Calculated properties

| Compound | Symmetry | Functional | Mean atomic volume [Å^3/atom] | lab value |
|---|---|---|---|---|
| C$_{3}$H$_{12}$GaN | R3m, no. 160 | PET-OMAD-S+D3(BJ) (machine-learned potential) | 8.8 | volume 9.78 Å³/atom (150 K, diffraction) |